DFT results

We ran DFT (PBEsol) on Al1 Ni6 Ti5 (Immm) and found that its average volume per atom is 12.8 A^3/atom.
We ran HSEsol on B3 Mn1 (C2/m) and found that its average volume per atom is 7.3 A^3/atom.
We ran DFT (PBEsol) on Ta5Ti (P-6m2) and found that its average volume per atom is 17.7 A^3/atom.
When Mo5 Nb6 W1 (Immm) is calculated with PET-MAD-S 1.6 (machine-learned potential), the average volume per atom is 16.9 A^3/atom.
When ordered Mg0.4Zn0.6O (C2) is calculated with HSE06 hybrid DFT, the average volume per atom is 11.9 A^3/atom.
We ran r2SCAN meta-GGA on Cu3 Ir1 (P4/nmm) and found that its average volume per atom is 12.3 A^3/atom.
When Co1 Ge2 La1 Si1 (Fmm2) is calculated with HSE06 hybrid DFT, the average volume per atom is 17.7 A^3/atom.
When Se10 Sn2 Ti2 Zr1 (C2/m) is calculated with r²SCAN+D3(BJ), the average volume per atom is 24.6 A^3/atom.
When Al2 Ru3 Si1 (P2/m) is calculated with r2SCAN meta-GGA, the average volume per atom is 12.9 A^3/atom.
We ran SevenNet-0 (machine-learned potential) on As1 Bi1 F2 Sr2 Zn2 (Imma) and found that its average volume per atom is 22.0 A^3/atom.
We ran GAM on Ag1 As1 In2 Se2 (I-4m2) and found that its average volume per atom is 31.0 A^3/atom.
We ran SevenNet-l3i5 (machine-learned potential) on Al2 Pd1 Zr2 (P4/mbm) and found that its average volume per atom is 18.9 A^3/atom.
When Au2 Ga2 Ni1 (P3m1) is calculated with r2SCAN meta-GGA, the average volume per atom is 16.6 A^3/atom.
When tetragonal BaNi2P4 is calculated with DFT (PBEsol), the average volume per atom is 17.2 A^3/atom.
We ran PET-MAD-S 1.6 (machine-learned potential) on AuCu2Mg (F222) and found that its average volume per atom is 14.4 A^3/atom.
We ran EAM (force field) on Pd1 Pt6 (C2/m) and found that its average volume per atom is 15.0 A^3/atom.
When HfSe3 (P21/m) is calculated with r²SCAN+D3(BJ), the average volume per atom is 23.6 A^3/atom.
When Br1 Cl3 Cs4 I4 Sn2 (C2/m) is calculated with r2SCAN meta-GGA, the average volume per atom is 43.9 A^3/atom.
Experimentally, HgS (F-43m) has a volume of 25.05 Å³/atom (diffraction). When mercury sulfide (Pmmn) is calculated with r2SCAN meta-GGA, the average volume per atom is 28.5 A^3/atom.
We ran PET-OMat-S (machine-learned potential) on Pt1 S2 Sn1 Te2 (Imm2) and found that its average volume per atom is 27.3 A^3/atom.
Experiment gives Ge1 O5 Sc2 (C2/c) a volume of 12.69 Å³/atom (diffraction). We ran MACE-MPA-0 (machine-learned potential) on Ge1 O5 Sc2 (I4_1/amd) and found that its average volume per atom is 13.5 A^3/atom.
Measurements on TiAl2 (Cmmm) find a volume of 16.09 Å³/atom (diffraction). We ran DFT (PBEsol) on TiAl2 (Pmmn) and found that its average volume per atom is 16.3 A^3/atom.
When Ba1 Mg2 N2 O8 (P-3) is calculated with vdW-DF3-opt2, the average volume per atom is 13.6 A^3/atom.
When Cd1 Hg2 Te3 (F222) is calculated with r2SCAN meta-GGA, the average volume per atom is 28.2 A^3/atom.
When Mg2Ni3P (P63/mmc) is calculated with r2SCAN meta-GGA, the average volume per atom is 12.6 A^3/atom.
As measured, CdBiS2Cl (Pnma) has a volume of 23.76 Å³/atom (293 K, diffraction). We ran HSE06 hybrid DFT on CdBiS2Cl (C2/m) and found that its average volume per atom is 24.6 A^3/atom.
We ran DFT (PBEsol) on Ge1 La2 Si1 Zn2 (C222_1) and found that its average volume per atom is 21.9 A^3/atom.
In the lab, Bi (R-3m) shows a volume of 35.38 Å³/atom (diffraction). We ran PET-OMat-S (machine-learned potential) on bismuth (P6_3/mmc) and found that its average volume per atom is 42.9 A^3/atom.
We ran MACE-MPA-0 (machine-learned potential) on ordered Ba0.25Sr0.75O (Amm2) and found that its average volume per atom is 25.0 A^3/atom.
When Ag4 Ca3 Pd4 Sr1 (Pmm2) is calculated with r2SCAN meta-GGA, the average volume per atom is 20.5 A^3/atom.
When Au1 Pt1 Sn4 (P4/mmm) is calculated with DFT (PBEsol), the average volume per atom is 23.6 A^3/atom.
Experiment gives Ag3AsS4 (Pmn21) a volume of 22.33 Å³/atom (diffraction). We ran r2SCAN meta-GGA on silver thioarsenate (I-42m) and found that its average volume per atom is 22.7 A^3/atom.